Calculated properties

* InAlNSb (space group P3m1): DFT-PBEsol density 5.396 g/cm³, mean distance to the nearest neighbour 2.156 Å, lattice constant a 3.878 Å, lattice constant c 6.558 Å, mean distance from the N site to its 4 nearest neighbours 2.194 Å
* β′-CdAg: DFT-PBEsol density 10.12 g/cm³, mean distance to the nearest neighbour 2.864 Å, lattice constant a 3.307 Å, mean distance from the Cd site to its 8 nearest neighbours 2.864 Å [experiment: a = 3.332 Å (β' (B2), stable below 210 °C)]
* NaCl-type YAs, -4.5% biaxial strain parallel to (001): DFT-PBEsol density 6.213 g/cm³, mean distance to the nearest neighbour 2.745 Å, shortest distance from Y to its first shell of neighbours 2.745 Å, longest distance from Y to its first shell of neighbours 2.905 Å, strain normal to the (001) plane 1.079 % [experiment: unstrained YAs (cubic, Fm-3m): density = 5.59 g/cm³]
* TaHf2C3 (space group P-3m1): DFT-PBEsol density 13.52 g/cm³, mean distance to the nearest neighbour 2.260 Å, lattice constant a 3.212 Å, lattice constant c 7.887 Å, mean distance from the Hf site to its 6 nearest neighbours 2.292 Å
* zinc-blende SnC (space group F-43m): DFT-PBEsol density 6.811 g/cm³, mean distance to the nearest neighbour 2.179 Å, lattice constant a 5.033 Å, mean distance from the Sn site to its 4 nearest neighbours 2.179 Å
* TiIrNiAl (space group P4mm): DFT-PBEsol density 10.18 g/cm³, mean distance to the nearest neighbour 2.550 Å, lattice constant a 2.884 Å, lattice constant c 6.387 Å, mean distance from the Ir site to its 14 nearest neighbours 2.783 Å
* SnAl2C2 (space group P-3m1): DFT-r2SCAN density 4.720 g/cm³, mean distance to the nearest neighbour 2.187 Å, lattice constant a 3.425 Å, lattice constant c 6.812 Å, mean distance from the Sn site to its 12 nearest neighbours 3.044 Å
* Ta3TiC4 (space group Cmmm): DFT-PBEsol density 12.39 g/cm³, mean distance to the nearest neighbour 2.196 Å, lattice constant a 6.226 Å, lattice constant b 8.821 Å, lattice constant c 3.118 Å, mean distance from the Ti site to its 6 nearest neighbours 2.190 Å
* TiSiC2 (space group P-4m2): DFT-PBEsol density 3.568 g/cm³, mean distance to the nearest neighbour 1.937 Å, lattice constant a 3.178 Å, lattice constant c 4.607 Å, mean distance from the Ti site to its 4 nearest neighbours 2.018 Å
* LaRu2P2 (space group I4/mmm): DFT-PBEsol density 7.844 g/cm³, mean distance to the nearest neighbour 2.495 Å, lattice constant a 4.014 Å, lattice constant c 10.59 Å, mean distance from the P site to its 4 nearest neighbours 2.317 Å [experiment: a = 4.025, c = 10.662 Å (ThCr2Si2-type tetragonal, powder X-ray diffraction)]
* W2IrCu (space group Pmm2): DFT-PBEsol density 18.24 g/cm³, mean distance to the nearest neighbour 2.686 Å, lattice constant a 2.720 Å, lattice constant b 4.374 Å, lattice constant c 4.771 Å, mean distance from the Cu site to its 12 nearest neighbours 2.710 Å
* Sc2PC2 (space group I4/mmm): DFT-r2SCAN density 3.784 g/cm³, mean distance to the nearest neighbour 1.937 Å, lattice constant a 3.336 Å, lattice constant c 11.43 Å, mean distance from the P site to its 2 nearest neighbours 1.745 Å
* Al2AsP (space group P-4m2): DFT-PBEsol density 3.065 g/cm³, mean distance to the nearest neighbour 2.400 Å, mean distance from P to its 4 nearest neighbours 2.386 Å, mean distance from As to its 4 nearest neighbours 2.442 Å
* hcp Y (space group P63/mmc): DFT-PBEsol density 4.721 g/cm³, mean distance to the nearest neighbour 3.482 Å, lattice constant a 3.594 Å, lattice constant c 5.593 Å, mean distance from the Y site to its 12 nearest neighbours 3.538 Å [experiment: density = 4.47 g/cm³ (hcp, 298 K), a = 3.65, c = 5.741 Å (hcp, 298 K)]
* AuIn2 (space group Fm-3m), -1% biaxial strain parallel to (001): DFT-PBEsol density 10.23 g/cm³, mean distance to the nearest neighbour 2.823 Å, shortest distance from Au to its first shell of neighbours 2.823 Å, longest distance from Au to its first shell of neighbours 2.823 Å, strain normal to the (001) plane 1.339 % [experiment: unstrained AuIn2 (Fm-3m): density = 10.3 g/cm³]
* ZrTaN2 (space group P-6m2): DFT-PBEsol density 11.30 g/cm³, mean distance to the nearest neighbour 2.211 Å, lattice constant a 3.036 Å, lattice constant c 5.525 Å, mean distance from the Zr site to its 6 nearest neighbours 2.274 Å